Calculated properties

SrCdF4 [R-3m], oxygen dopant on a fluorine site (O_F) (4-fold site), 1 in 16 | PBEsol | a-axis length 3.966 angstrom | c-axis length 19.22 angstrom | average distance from the dopant site to its 4 nearest neighbors 2.443 angstrom | relative change in volume per atom 0.666 %
zinc-blende ZnSe [F-43m] | PBE (remark: doubtful) | direction-averaged optical dielectric constant 7.407 | mean long-wavelength refractive index 2.722; vs experiment: electronic permittivity 5.75 (zinc blende), refractive index 2.6 (cubic, single crystal, at 633 nm)
cubic SrZrO3 [Pm-3m] | PBE | atomic volume 14.5 Å³/atom; vs experiment: SrZrO3 (Pnma): volume 13.79 Å³/atom (diffraction)
VInB2O6 [R-3], Pb substituting for V, 1 in 4 | PBE | substitution energy E_sub 3.40 eV
rock salt CdO(001) surface, 11.6 Å film | MACE-MPA-0 (machine-learned potential) | surface energy σ 0.52 J/m²; vs experiment: CdO (Fm-3m): mean surface energy 0.5 J/m² (rough surface enthalpy from heat of dissolution of powder, heat of solution calorimetry)
SiGeO4(100) surface [Cmmm], 9.2 Å film | HSE06@PBE | conduction band minimum below the vacuum level 4.99 eV
LiMg6MnO8 [P4/mmm], neutral oxygen-site vacancy (V_O) (next to 2 Li and 4 Mg), 32-atom cell, from the pure elements | r²SCAN (remark: doubtful: it includes the strain energy of another functional's geometry) | formation energy E_f 6.00 eV
YCl3 [C2/m], two-dimensional crystal, 1 layer | vdW-DF-cx | conduction band minimum below the vacuum level 3.41 eV
TiSiO4(100) surface [Cmmm], 12.5 Å film | PBEsol+U | conduction band minimum below the vacuum level 6.08 eV
AuCu3-type YIn3(111) surface, 7.9 Å film | PBEsol | workfunction 3.99 eV
GaAs [I-4m2], neutral arsenic interstitial (As_i), under -3% of biaxial strain in the (001) plane, 32-atom cell | PBEsol | maximum change in position of a host atom 0.908 angstrom
AuSb2 [Pa-3], (001) surface, 10.0 Å film | r²SCAN+rVV10 | DOS near EF (about ±0.2 eV) 0.344 states/eV per atom
SiSSe [P3m1] | r²SCAN+rVV10 | calculated band gap Eg 0.89 eV
Sr3CrN3(0001) surface [P63/m], 13.1 Å film | PW91 (remark: doubtful) | workfunction 2.51 eV
ScAlN2(110) surface [P4/mmm], 6.4 Å film | PET-OMat-S (machine-learned potential) | surface energy σ 1.02 J/m²
CoSbS [P213] | PBEsol | atomic volume 15.9 Å³/atom; vs experiment: CoSbS (Pmn21): volume 17.15 Å³/atom (diffraction)